Simulation summary

PET-OMat-S (machine-learned potential) gives TlBGaAl2As5 (R3m) a formation energy from the elements of -0.06 eV per atom.

MACE-MPA-0 (machine-learned potential) gives BeSnCTe (I212121) (P = 4.5 GPa) an average volume per atom of 18.1 Å³/atom.

HSE06@PBE predicts that lead hafnium oxide (PbHfO3) (P4mm) has a calculated band gap of 3.27 eV. In experiments on PbHfO3 (perovskite, Pbam), the band gap is 3.4 eV (optical measurement).

DFT (PBEsol) predicts that lanthanum hafnium tantalum oxide (LaHf2TaO8) (I-4) has a formation energy from the elements of -3.40 eV per atom.

MACE-MPA-0 (machine-learned potential) predicts that strontium titanium ruthenium oxide (Sr2TiRuO6) (I4/m) (+1.6% equibiaxial strain in (001), other strain components zero) has an E(ε) − E(0) of 6.657 meV/atom and a ⟨σ_∥⟩ (tension positive) of 5.202 GPa.

DFT (PBEsol) predicts that MnNiF4 (Cmmm) (remark: without LO-TO splitting) has a maximum zone-center phonon frequency (no LO-TO splitting) of 441 cm^-1.

BLYP predicts that sodium gold rhenium oxide (NaAuRe2O8) (I-4) has a calculated E_g^dir of 1.256 eV.

GFN1-xTB (tight binding) predicts that SnSi7C8 (Pm) (+1.5% equibiaxial strain in (001), other strain components zero) has a m_e* of 0.60 m_0.

SevenNet-0 (machine-learned potential) gives FeCoF4 (Cmmm) a Hill-averaged shear modulus G_H of 23.34 GPa, a VRH Young's modulus of 64.77 GPa, a Poisson's ratio (Voigt–Reuss–Hill average) of 0.388, a longitudinal sound velocity v_l (polycrystalline) of 5.495 km s⁻¹, a transverse sound velocity v_t of the polycrystalline aggregate of 2.354 km s⁻¹ and a θ_D^el of 340.9 K.

HSE06@PBE predicts that Bi2Te3 (R-3m) (+2% biaxial strain in the (0001) plane) has a calculated band gap of 0.42 eV. In experiments on unstrained Bi2Te3 (tellurobismuthite, R-3m), the band gap is 0.15 eV.

rSCAN gives tantalum zirconium carbide (TaZr3C4) (P-6m2) (remark: doubtful) an electronic density of states near the Fermi level (within about 0.2 eV) of 0.230 states/eV per atom.

DFT (PBEsol) predicts that rock-salt AgBr (Fm-3m) has a m_e* of 0.18 m_0. Experiment gives AgBr (Fm-3m) an electron mass of 0.2818 m_e (cyclotron resonance).

DFT (PBE) gives hafnium palladium hydride (Hf2PdH2) (I4/mmm) an average volume per atom of 12.6 Å³/atom.

DFT-LDA predicts that ytterbium tin tungsten oxide (YbSnWO6) (P4mm) (P = 6 GPa) has an average volume per atom of 12.7 Å³/atom.

DFT (PBE) gives lead hafnium titanium oxide (Pb2HfTiO6) (P4mm) a lowest zone-center optical phonon frequency (negative if imaginary) of -63.06 cm^-1, a mean clamped-ion dielectric constant of 6.447, an isotropically averaged refractive index n(λ → ∞) of 2.539 and a birefringence Δn (n_e − n_o) of -0.095.

DFT (PBE) predicts that CdSiN2 (P-6m2) has an average volume per atom of 13.1 Å³/atom.

PBE+D3(BJ) predicts that WMoSSe3 (P3m1) has a formation energy from the elements of -0.71 eV per atom.

DFT (PBEsol) predicts that Bi4O4TeSe (Cmmm) (+2% uniaxial strain along [010]) has an E(ε) − E(0) of 1.974 meV/atom and a uniaxial stress σ (positive in tension) of 1.800 GPa.

DFT (PBEsol) predicts that V2AlC MAX phase (P63/mmc) has a formation energy from the elements of -0.58 eV per atom. Measurements on it find a formation enthalpy of -188.3 kJ/mol (298 K, from measured equilibrium temperature).

DFT (PBE) gives AlNbO4 (P21/c) a hole conductivity effective mass (directional harmonic mean) of 1.598 m_0.

DFT-LDA gives Pb3GeSe4 (P4/mmm) a lowest zone-center optical phonon frequency (negative if imaginary) of -108.4 cm^-1.

MACE-MPA-0 (machine-learned potential) predicts that TiSi2O6 (C2) (+2% uniaxial strain along [010]) has an average volume per atom of 15.5 Å³/atom.

r2SCAN meta-GGA predicts that a freestanding sheet of palladium telluride (PdTe2) has a valence band maximum below the vacuum level of 5.34 eV.

DFT (PBEsol) predicts that SnSi6C7 (R3m) (+2.4% strain applied along the [0001] axis) has a lattice parameter a of 3.141 Å, a lattice parameter c of 55.59 Å, a volumetric mass density of 3.894 g cm⁻³, a mean nearest-neighbour distance of 1.923 Å, a shortest bond length from Si to its first coordination sphere of 1.869 Å and a longest center-to-vertex distance in the Si coordination polyhedron of 1.926 Å.